Calculated properties

Formula  Symmetry  Functional  Cell volume per atom [Å^3/atom]  experiment
iridarsenite (IrAs2)  #14  PBEsol  17.4  volume = 17.34 Å³/atom (diffraction)